formula  space group  system  theory  remark  highest zone-center phonon [cm⁻¹]  observed
YAlO3  R-3c  +1.5% biaxial strain in the (0001) plane  DFT-PBEsol  without LO-TO splitting  734  -
TiPtSi  F-43m, cubic  -  DFT-PBEsol  without LO-TO splitting  295  -
CdI2  -  sheet, isotropic in-plane strain of -3%  DFT-PBEsol  without LO-TO splitting  157  -
Mg2CdZnO4  Pm  -  DFT-r2SCAN  without LO-TO splitting  596  -
zincblende CdSe  -  uniaxial [001] strain of +3%, laterally clamped  vdW-DF-C09  without LO-TO splitting  169  unstrained CdSe (zincblende, F-43m): zone-centre TO phonon = 169 cm⁻¹ (300 K)
ordered Ge0.875Si0.125  Pmm2, orthorhombic  biaxially strained by +3% in the (100) plane, cell otherwise fixed  Tersoff (force field)  without LO-TO splitting  391  -
Pb3ZrTi2O9  P4mm, tetragonal  -  SevenNet-l3i5 (machine-learned potential)  without LO-TO splitting  895  -
CdCl2  -  sheet, uniaxially strained in-plane by +3%, normal to a shortest lattice vector  DFT-PBE  without LO-TO splitting  220  -
GaAl2P3  Imm2, orthorhombic  -  GFN1-xTB (tight binding)  without LO-TO splitting  386  -
ordered ZnSe0.5Te0.5  P3m1, trigonal  at p = 2 GPa  PW91  without LO-TO splitting  236  -
Sr2HfZrO6  Amm2, orthorhombic  -  SevenNet-0 (machine-learned potential)  without LO-TO splitting  764  -
zincblende ZnSe  F-43m, cubic  (110) in-plane biaxial strain of -0.75%  DFT-PBEsol  without LO-TO splitting  215  unstrained ZnSe (zincblende, F-43m): highest zone-centre phonon = 207 cm⁻¹ (Raman scattering)
B3N2P  Imm2, orthorhombic  [001], [100] shear strain component = +4.5%  DFT-PBE  without LO-TO splitting  988  -
Na2LiSbO4  P-6m2, hexagonal  (0001) in-plane biaxial strain of +0.5%  MACE-MPA-0 (machine-learned potential)  without LO-TO splitting  786  -
rock-salt InP  Fm-3m  on the lattice of InAs  DFT (LDA)  without LO-TO splitting  117  unstrained InP (zincblende, F-43m): highest zone-centre phonon = 308.2 cm⁻¹ (4.2 K, quoted from earlier work)
HfMo2N3  Immm, orthorhombic  -  SevenNet-0 (machine-learned potential)  without LO-TO splitting  542  -